Computed values

Calculations on ordered Na1.6Li0.4O (#166) with r2SCAN yield a formation energy of -1.44 eV per atom.

With r²SCAN+rVV10, we obtain for PbThF6 (lead thorium fluoride) (#11) a formation energy of -3.80 eV per atom.

With r2SCAN, we obtain for Ti3VC2N2 (#166) a net magnetic moment of 0.00 μB per atom.

Calculations on ZrNi3 intermetallic (#194) with r2SCAN yield a volume of 12.8 Å³ per atom.

Calculations on Cs2MgMnF6 (cesium magnesium manganese fluoride) (#123) with HSE06 yield a narrowing of the HSE06 gap on aligning the spins of 0.92 eV and a HSE06 gap with parallel spins of 5.66 eV.

With r²SCAN+rVV10, we obtain for Bi3S4Br (#12) a volume of 25.1 Å³ per atom.

With r2SCAN, we obtain for LuSi (lutetium silicide) (#62) a formation energy of -0.85 eV per atom.

With PBEsol+DMFT at 600 K, paramagnetic, we obtain for Ba2FeO4 (barium iron oxide) (#64) (double counting: following, kelvin: 600) a gap of the paramagnet by DMFT of 0.7 eV, a paramagnet's largest lasting local moment along one axis by DMFT of 3.8 μB and a largest instantaneous local moment along one axis by DMFT of 3.98 μB.

Calculations on CrReF6 (chromium rhenium fluoride) (#139) with r²SCAN+U yield a largest atomic moment of 3.13 μB, a magnetisation of 0.00 T and a lead of parallel spins over the best other order of -67 meV per magnetic atom.

Calculations on Cs3LaBr6 (cesium lanthanum bromide) (#14) with r²SCAN+rVV10 yield a volume of 44.1 Å³ per atom.

With r²SCAN+rVV10, we obtain for RbMoRe2As3 (rubidium molybdenum rhenium arsenide) (#71) a formation energy of -0.17 eV per atom.

Calculations on Tl2SnTe2 (thallium tin telluride) (#8) (spin polarization neglected) with r²SCAN+rVV10 yield a formation energy of -0.29 eV per atom.

With HSE06, we obtain for K4Ag2Te (potassium silver telluride) (#166) a calculated band gap of 1.44 eV.

Calculations on brannerite-type MnV2O6 (#12) with G0W0@HSE06 yield a least direct gap within one spin by G0W0 from HSE06 of 2.80 eV, a splitting of the conduction edge between the spins by G0W0 from HSE06 of 0.16 eV, a band gap by G0W0 from HSE06 of 2.64 eV and a splitting of the valence edge between the spins by G0W0 from HSE06 of 1.97 eV. In experiments on it, the band gap is 1.31 eV (powder, diffuse reflectance).

With r²SCAN+U, we obtain for Li7Co4O11 (lithium cobalt oxide) (#1) a density of 4.39 g/cm³ and an energy above competing phases of 50 meV/atom.

Calculations on U3MnSb5 (P63/mcm) with PBE yield a volume of 24.5 Å³ per atom.